Calculated properties

HgTi3 in Pm-3m, #221 by LDA -> V/N 16.4 Å3/atom [expt.: volume 18.07 Å³/atom (diffraction)]